Al5Ge in No. 65 by r2SCAN meta-GGA -> volume 16.2 Å^3/atom
Ba3Bi4O12 in No. 229 by r2SCAN meta-GGA -> formation enthalpy -1.74 eV atom⁻¹
Mg4HfTa7N12 in No. 162 by r2SCAN meta-GGA -> G-modulus 214 GPa, elastic modulus 513 GPa
CuGeAsSe in No. 160 by r2SCANh -> net magnetization 0.00 μB per atom
sillenite-type Bi12GeO20 by r2SCANh -> computed minimum direct band gap 4.00 eV, computed fundamental gap including spin–orbit effects 3.31 eV, volumetric mass density 9.16 g/cm^3, E_hull (compound itself excluded from the hull) -17 meV atom⁻¹ [measured: band gap 3.25 eV (optical), density 9.22 g/cm³]
GdTaSi in No. 129 by r2SCAN meta-GGA -> formation enthalpy -0.66 eV atom⁻¹
SbO2 in No. 52 by r2SCAN meta-GGA -> volume 13.2 Å^3/atom [measured: volume 12.77 Å³/atom (diffraction)]
KSb2Se4 in P-1 by HSE06 hybrid DFT -> computed minimum direct band gap 2.01 eV
PaRu2Al in No. 123, temperature: 1600 by PET-MAD, by classical dynamics at 300 K -> αL(300 K) from MD with a universal MLIP 9.1 ppm/°C
SrO2 in No. 139 by r2SCAN+rVV10 -> G-modulus 52 GPa, elastic modulus 130 GPa
ordered Hg0.2Cd0.8S in No. 160, cadmium-site lithium by the study of a defect (r2SCAN, against HSE06's band edges) -> defect formation energy at mid-gap under the most favorable growth conditions 0.43 eV
Tm3Pd8Sb4 in No. 225 by r2SCAN meta-GGA (remark: −2.29 eV on another face) -> adsorption energy E_ads of O at the r2SCAN level -0.16 eV
Ti4VN4 in No. 87 by r2SCAN meta-GGA -> net magnetization 0.15 μB per atom
CaZnGeO4 in Pnma by r2SCAN+U -> K0 110 GPa
Sc20O19 in I4/m by r2SCAN meta-GGA -> formation enthalpy -3.05 eV atom⁻¹
(22-43)-oriented C40 TaSi2 surface by r2SCAN meta-GGA -> surface formation energy 2.23 J/m2
FeVO4 in No. 9 by r2SCAN meta-GGA -> formation enthalpy -2.11 eV atom⁻¹ [measured: FeVO4 (P-1): formation enthalpy -277.72 kcal/mol (298 K)]
Sr2CaWO6 in No. 59 by HSE06 hybrid DFT -> HSE06 Fermi surface complexity factor for electrons 4.3, HSE06 electron effective mass along the lightest direction 1.02 m_e, me* (HSE06, heaviest direction) 1.39 m_e, minimum vertical separation between the two lowest conduction bands near the CBM (HSE06) 0.00 eV, assured Nv*K* for electrons (HSE06) 2.5, assured electron density-of-states effective mass (HSE06) 2.14 m_e
Ta3Ge in I-4 by r2SCAN meta-GGA -> volume 17.3 Å^3/atom
AgCuCdGeSe4 in No. 82 by DD-r2SCANH with spin-orbit coupling -> smallest vertical gap relative to the band gap Eg, both from DD-r2SCANH 0.00 eV
WSeS in No. 164 by r2SCAN+D4 -> computed band gap Eg 1.03 eV [measured: WSeS (P3m1): optical gap 1.9 eV (film, 1 layer, 0 K, photoluminescence)]
Mn2Pd7Au3 in No. 69 by r2SCAN meta-GGA -> volumetric mass density 12.85 g/cm^3, E_hull (compound itself excluded from the hull) 9 meV atom⁻¹, cohesive energy 4.07 eV atom⁻¹, D(EF) 0.53 per eV per atom
Hf6RuMo11O48 in No. 8 by r2SCAN+rVV10 -> formation enthalpy -2.47 eV atom⁻¹
InSbTe3 in No. 11 by r2SCANh -> computed minimum direct band gap 0.29 eV, volumetric mass density 6.15 g/cm^3, E_hull (compound itself excluded from the hull) 34 meV atom⁻¹
AgCuHgSnTe4 in No. 82, fluorine interstitial defect by a hydrogen-like model (on r2SCAN's band mass) (remark: a hydrogen-like estimate) -> acceptor level above the VBM 0.05 eV, depth of the deepest CTL from the closest band edge 0.05 eV
(010)-oriented CuGeAsTe surface in No. 29 by r2SCAN+rVV10 -> surface formation energy 0.41 J/m2
Mn3CoP4 in No. 6 by r2SCAN meta-GGA -> volumetric mass density 5.97 g/cm^3, E_hull (compound itself excluded from the hull) 25 meV atom⁻¹, cohesive energy 4.04 eV atom⁻¹, D(EF) 0.23 per eV per atom
Mg4NiIn8Sn3As16 in No. 119 by r2SCAN+rVV10 -> formation enthalpy -0.32 eV atom⁻¹
(110)-oriented L12 Pd3Sn surface by r2SCAN+rVV10 -> work function φ 4.67 eV
(102)-oriented stannite-type Cu2CdGeTe4 surface by r2SCAN meta-GGA (remark: on (102), N next to Ge, H to Te) -> r2SCAN activation energy for NH3 dissociation from the gas phase 0.26 eV, activation barrier Ea for NH3(ads) dissociation calculated with the r2SCAN functional 1.38 eV, transition-state (TS) energy for NH3 splitting at the r2SCAN level 0.257 eV, dissociative chemisorption energy of NH3 with fragments on neighbouring sites at the r²SCAN level 0.11 eV
rhombohedral Bi in R-3m by r2SCAN+D4 -> volume 35.9 Å^3/atom [measured: volume 35.07 Å³/atom (78 K, diffraction)]
Mg3TeSe2 in No. 9 by HSE06 hybrid DFT -> volume 28.6 Å^3/atom